Calculated properties

r2SCAN predicts that BaZn3 (space group Pmmn) has an electron–phonon coupling constant λ of 0.74, a share of the total EPC constant due to the three lowest-frequency phonon branches of 30 %, a SC transition temperature (Tc) of 2.8 K, a superconducting Tc from anisotropic theory of 3.0 K, a McMillan T<sub>c</sub> of 3.1 K and a Tc (Allen-Dynes) of 3.2 K. r2SCAN gives Mg<sub>3</sub>TiNi<sub>2</sub> (space group Fd-3m) an electron–phonon coupling constant λ of 0.19, a share of the total EPC constant due to the three lowest-frequency phonon branches of 7 %, a SC transition temperature (Tc) of 0.00 K, a superconducting Tc from anisotropic theory of 0.00 K, a phonon-enhanced Sommerfeld coefficient of 7.5 mJ/(K² mol of formula units) and a sum of the spin-up and spin-down DOS at the Fermi energy of 0.44 per eV per atom. r2SCAN predicts that YbIrIn<sub>5</sub> (space group P4/mmm) has an electron–phonon coupling constant λ of 0.25, a share of the total EPC constant due to the three lowest-frequency phonon branches of 36 %, a SC transition temperature (Tc) of 0.00 K, a superconducting Tc from anisotropic theory of 0.00 K, a phonon-enhanced Sommerfeld coefficient of 7.9 mJ/(K² mol of formula units) and a sum of the spin-up and spin-down DOS at the Fermi energy of 0.38 per eV per atom. PBEsol predicts that hexagonal Sc<sub>3</sub>In (space group P6<sub>3</sub>/mmc) has an EPC constant λ for minority-spin electrons of 0.18 and a spin-resolved λ<sub>tr</sub> for the minority channel of 0.20. PBEsol + SOC predicts that YHf2N3 (space group P-3m1) has an electron–phonon coupling constant λ of 0.53, a share of the total EPC constant due to the three lowest-frequency phonon branches of 18 %, a SC transition temperature (Tc) of 2.8 K, a superconducting Tc from anisotropic theory of 2.9 K, a McMillan T<sub>c</sub> of 3.3 K and a Tc (Allen-Dynes) of 3.4 K. PBEsol + SOC predicts that fluorite-type platinum dialuminide (space group Fm-3m) has an electron–phonon coupling constant λ of 0.40, a share of the total EPC constant due to the three lowest-frequency phonon branches of 58 %, a SC transition temperature (Tc) of 0.27 K, a superconducting Tc from anisotropic theory of 0.28 K, a McMillan T<sub>c</sub> of 0.36 K and a Tc (Allen-Dynes) of 0.36 K. When it is measured, the superconducting temperature is 0.5 K (CaF2 type). r2SCAN predicts that BaIr<sub>2</sub>P<sub>2</sub> (space group I4/mmm) has an electron–phonon coupling constant λ of 0.59, a share of the total EPC constant due to the three lowest-frequency phonon branches of 32 %, a SC transition temperature (Tc) of 2.2 K, a superconducting Tc from anisotropic theory of 2.5 K, a McMillan T<sub>c</sub> of 2.7 K and a Tc (Allen-Dynes) of 2.7 K. Measurements on it find a superconducting temperature of 2.1 K (by resistivity and magnetisation, on a polycrystal). PBEsol + SOC predicts that YPtSn (space group P-62m) has an electron–phonon coupling constant λ of 0.20, a share of the total EPC constant due to the three lowest-frequency phonon branches of 39 %, a SC transition temperature (Tc) of 0.00 K, a superconducting Tc from anisotropic theory of 0.00 K, a phonon-enhanced Sommerfeld coefficient of 2.6 mJ/(K² mol of formula units) and a sum of the spin-up and spin-down DOS at the Fermi energy of 0.31 per eV per atom. r2SCAN predicts that L21 Ni<sub>2</sub>ZrIn has an electron–phonon coupling constant λ of 0.66, a share of the total EPC constant due to the three lowest-frequency phonon branches of 56 %, a SC transition temperature (Tc) of 2.7 K, a superconducting Tc from anisotropic theory of 2.9 K, a McMillan T<sub>c</sub> of 2.9 K and a Tc (Allen-Dynes) of 3.0 K. r2SCAN predicts that HfCuSiAs (space group P4/nmm) has an electron–phonon coupling constant λ of 0.19, a share of the total EPC constant due to the three lowest-frequency phonon branches of 11 %, a SC transition temperature (Tc) of 0.00 K, a superconducting Tc from anisotropic theory of 0.00 K, a phonon-enhanced Sommerfeld coefficient of 1.6 mJ/(K² mol of formula units) and a sum of the spin-up and spin-down DOS at the Fermi energy of 0.15 per eV per atom. r2SCAN gives Zr<sub>5</sub>CN<sub>4</sub> (space group R-3m) an electron–phonon coupling constant λ of 0.72, a share of the total EPC constant due to the three lowest-frequency phonon branches of 19 %, a SC transition temperature (Tc) of 9.5 K, a superconducting Tc from anisotropic theory of 10 K, a McMillan T<sub>c</sub> of 10 K and a Tc (Allen-Dynes) of 11 K. PBEsol + SOC gives Hf2S (space group P63/mmc) an electron–phonon coupling constant λ of 0.32, a share of the total EPC constant due to the three lowest-frequency phonon branches of 33 %, a SC transition temperature (Tc) of 0.00 K, a superconducting Tc from anisotropic theory of 0.00 K, a phonon-enhanced Sommerfeld coefficient of 4.5 mJ/(K² mol of formula units) and a sum of the spin-up and spin-down DOS at the Fermi energy of 0.48 per eV per atom.